First-principles data

crystal & symmetry & system & experiment & theory & remark & result \\
\hline
orthorhombic CuSe$_2$(100) slab & - & 5.0 Å film & - & DFT-PBEsol & - & density of states within about 0.2 eV of the Fermi level 0.579 states/eV per atom \\
Ba$_2$ZrNbO$_6$ & P4/mmm, No. 123 & neutral O vacancy defect (next to 1 Nb and 1 Zr), 30-atom cell, from the pure elements & - & PW91 & doubtful: it includes the strain energy of another functional's geometry & formation energy 6.50 eV \\
TiSnPtSe6 & Cm & sheet, 2 layers & - & DFT (LDA) & - & calculated smallest direct gap 0.475 eV \\
PdSn$_4$(001) slab & Ccce, No. 68 & 6.4 Å film & - & DFT (r2SCAN) & - & density of states within about 0.2 eV of the Fermi level 0.442 states/eV per atom \\
Li2GeO3 & Cmc21 & (110) surface, 9.5 Å film & bulk Li2GeO3 (Cmc21): optical gap = 6.0 eV & RPBE & - & calculated band gap 3.52 eV \\
Pt$_2$Si & P31m, No. 157 & neutral Pt vacancy defect (11-fold site), 27-atom cell, Pt-rich & - & DFT-PBEsol & - & formation energy 0.61 eV \\
ZrVC$_2$(10-10) slab & R-3m, No. 166 & 4.5 Å film & - & DFT (r2SCAN) & - & work function 3.75 eV \\
Al$_2$GaB$_3$N$_6$ & Cm, No. 8 & - & - & DFT-PBEsol & - & mean electronic relative permittivity 5.074; long-wavelength refractive index (mean over directions) 2.252 \\
Au$_3$Ag$_2$(001) slab & Immm, No. 71 & 14.3 Å film & - & DFT-PBEsol & - & density of states within about 0.2 eV of the Fermi level 0.269 states/eV per atom \\
ZrTi$_2$Si$_3$O$_{12}$ & P1, No. 1 & - & - & DFT-PBE & - & density 2.505 g/cm³; mean distance to the nearest neighbour 1.696 Å; lattice constant a 5.485 Å; lattice constant b 5.954 Å; lattice constant c 9.410 Å; mean distance from Ti to its 4 nearest neighbours 1.820 Å \\
TiHf2NbO8 & Pmmm & - & - & DFT-PBEsol & - & largest spin moment on one atom 0.246 μB \\
Bi$_2$Se$_3$(100) slab & Pnma, No. 62 & 17.5 Å film & - & r2SCAN+rVV10 & - & electron affinity 4.28 eV \\